Calculated properties

[PBE] Cs2ZnBr4 (caesium tetrabromozincate) in Pnma, +0.5% uniaxial strain along [010]: reciprocal of the direction-averaged inverse hole effective mass = 1.217 mₑ, strain energy per atom = 0.015 meV/atom, uniaxial stress σ (positive in tension) = 0.060 GPa
[LAK] δ-tantalum(III) nitride in Fm-3m: density of states at the Fermi energy = 0.361 states/eV per atom, mean magnitude of the group velocity on the Fermi surface = 10.55 10⁵ m/s
[HSE06] Sr2BiTaO6 in Pmm2: computed band gap Eg = 2.74 eV
[PBEsol] Ga3Sc2AlPN5 in P3, +4.5% biaxial strain in the (11-20) plane: mean atomic volume = 14.0 A^3/atom
[PBEsol] beta-trisilicon tetranitride, +3.6% biaxial strain in the (0001) plane, other dimensions held: strain energy per atom = 47.14 meV/atom, mean in-plane stress σ∥ (positive = tensile) = 18.88 GPa
[PBE] modified-fluorite ruthenia: N(E) within ~0.4 eV of EF = 0.467 states/eV per atom
[HSE06@PBE] Cd4SbB3O10 in Cm: computed min. direct gap = 4.047 eV
[LDA] TiWCo6 in P4/mmm, +0.75% biaxial strain in the (001) plane: N(E) within ~0.2 eV of EF = 1.027 states/eV per atom
[r2SCAN] SrPd2As2 in I4/mmm, +3% biaxial strain in the (001) plane, other dimensions held: mean nearest-neighbor separation = 2.758 Å
[PBEsol] AgHgIn6 in P-6m2, -0.5% biaxial strain in the (0001) plane: N(E) within ~0.2 eV of EF = 0.400 states/eV per atom, strain energy per atom = 0.329 meV/atom, mean in-plane stress σ∥ (positive = tensile) = -0.355 GPa
[r2SCAN+D3(BJ)] KLiTe in P4/nmm, -1.5% biaxial strain in the (001) plane: electron effective mass m* = 0.27 mₑ
[r2SCAN] Na4FeO3 in Cc, spins alternating (001) planes: highest spin magnetic moment among all atomic sites = 3.508 μ_B, ΔE relative to the FM-initialized calculation = -12.24 meV per Fe atom
[SCAN] BaTiF6 in R-3 (remark: doubtful: it relaxed to a cell whose proportions differ from the given one's by over 8%): mean atomic volume = 15.8 A^3/atom
[PBEsol] YAgTe2 in P-421m, +1% uniaxial strain along [110]: strain energy per atom = 0.512 meV/atom, uniaxial stress σ (positive in tension) = 0.599 GPa
[MACE-MPA-0 (machine-learned potential)] ordered Cd0.2Zn0.8Se in I-4m2, -1% uniaxial strain along [001]: mean atomic volume = 24.9 A^3/atom
[PBE] Li2AgSb in Cmcm, +2.4% biaxial strain in the (001) plane: strain energy per atom = 3.877 meV/atom, mean in-plane stress σ∥ (positive = tensile) = 1.273 GPa
[rVV10] VSiC2 in P-4m2: total magnetic moment per atom = 0.16 μ_B/atom
[LDA] NiAs-type baria in P6_3/mmc, -2.4% uniaxial strain along [1-100]: computed band gap Eg = 2.39 eV; vs expt.: unstrained BaO (Fm-3m): band gap = 4.2 eV (single crystal)
[LDA (VWN)] Mn2NiPd in P4/mmm: total magnetic moment per atom = 0.00 μ_B/atom
[PBEsol] antifluorite Mg2Sn in Fm-3m (remark: without LO-TO splitting): highest Γ-point phonon frequency = 217 cm^-1; vs expt.: highest zone-centre phonon = 221 cm⁻¹ (antifluorite, ceramic, 300 K, Raman spectroscopy)
[PBEsol] HfZr2GeO8 in P-4m2, at 12 GPa: mean atomic volume = 10.2 A^3/atom
[rigid-ion Morse (force field)] rhombohedral barium metatitanate, -2.4% uniaxial strain along [1-100]: mean atomic volume = 12.7 A^3/atom; vs expt.: unstrained BaTiO3 (R3m): volume = 12.83 Å³/atom (diffraction)
[PBEsol] LiAg5Sn2 in Pm: formation energy per atom = -0.15 eV per atom
[PBE] α-manganese monotelluride: highest spin magnetic moment among all atomic sites = 3.987 μ_B, mean magnitude of the group velocity on the Fermi surface = 2.919 10⁵ m/s; vs expt.: ordered moment = 5 μB (NiAs type, for Mn)